Ho4Ni10Ga21 (C2/m): calculated and measured properties

### Volume
| source | value | notes |
|---|---|---|
| r2SCAN meta-GGA | 14.97 Å³/atom | calculated |
| experiment | 15.07 Å³/atom | diffraction |